[the study of a defect (r²SCAN, against HSE06's band edges, with one trapped carrier's self-interaction removed)] wurtzite-derived Mg2PN3, silver substituting for magnesium (AgMg): formation energy of the defect with the Fermi level at mid-gap, under growth conditions that favour it = 1.89 eV
[DFT (r2SCAN)] V2TaC2 (No. 160), no spin: formation energy per atom = -0.58 eV/atom
[r²SCAN+rVV10] tetragonal GaAgS2(102) surface: E_surf = 0.64 J/m^2
[r²SCAN+rVV10] AgTeO3Cl (No. 2): D_calc = 5.03 g/cm3, E_compound − E_competing phases = 239 meV per atom, atomisation energy per atom = 3.25 eV/atom
[DFT (r2SCAN)] Sc7La8SbO24(201) surface (No. 2): E_vac − E_VBM = 5.17 eV
[DFT (r2SCAN)] IrB2(110) surface (No. 12): WF = 4.52 eV
[DFT (r2SCAN)] Gd3SnO (Pnma): net spin moment = 4.76 μ_B/atom
[DFT (r2SCAN)] WBiSbO6 (No. 5): self-trapped electron level depth = 0.91 eV, self-trapping energy of the electron polaron = 0.18 eV
[r²SCAN+rVV10] ZnCu2GeTeSe3(021) surface (No. 8): E_surf = 0.56 J/m^2
[the study of doping limits (r²SCAN+rVV10, against HSE06's band edges)] BaSiP2 (No. 122): p-type doping limit above the VBM = -0.52 eV, n-type pinning energy below the CBM = -0.11 eV
[HSE06+D3] GaAlSb2 (P-4m2): average volume per atom = 27.9 Å³/atom
[HSEsol] Al15Ag16SbTe8Se24 (No. 1): computed E_gap with SO coupling = 1.78 eV, D_calc = 5.25 g/cm3
[hybrid DFT (HSE06)] Al3SiCN3 (No. 6): computed band gap = 4.76 eV
[DFT (r2SCAN)] Al2Co15Pr2 (No. 166): lowest antisite pair formation energy = -0.21 eV
[DFT (r2SCAN)] WTaB (No. 69): net spin moment = 0.00 μ_B/atom
[DFT (r2SCAN)] Mg5La3 (No. 65), oxygen interstitial defect (O_{i}): binding energy for single-O insertion = 5.59 eV, lattice volume expansion due to a single oxygen interstitial = -21.5 Å3, total magnetic moment of the cell with one extra O atom relative to the pristine cell = 0.00 μ_B
[DFT (r2SCAN)] NaMg6GaO8 (P4/mmm), (100) surface: E_surf = 0.83 J/m^2
[a search for surface states (r²SCAN)] ilmenite CdTiO3 (R-3) (remark: may differ on a face or cut of like energy): computed extent of unoccupied surface states into the band gap = 0.00 eV, computed energy by which filled surface states extend into the bandgap = 0.05 eV, computed total extent of surface states into the band gap = 0.05 eV
[DFT (r2SCAN)] Sc5Se6 (No. 12), no spin: formation energy per atom = -1.92 eV/atom
[DFT (r2SCAN)] SrO2 (No. 139): D_calc = 4.76 g/cm3, E_compound − E_competing phases = 9 meV per atom, atomisation energy per atom = 4.58 eV/atom; vs lab value: density 4.78 g/cm³
[DFT (r2SCAN)] CdCu2GeTe3Se(010) surface (No. 8) (remark: on (010), next to Cu): r2SCAN activation energy for dissociation of adsorbed H2 = 0.66 eV, r2SCAN E_act for surface dissociation of H2 (gas-phase initial state) = 0.589 eV, DFT-r2SCAN transition-state energy for bond cleavage in H2 = 0.59 eV
[DFT (r2SCAN)] CrNbSc2C3 (No. 63): net spin moment = 0.00 μ_B/atom
[DFT (r2SCAN)] CuSe2 (No. 58): formation energy per atom = -0.13 eV/atom; vs lab value: formation enthalpy -43.1 kJ/mol (at 298 K, by calorimetry)
[DFT (r2SCAN)] InPt2Tb (No. 194): compression modulus = 136 GPa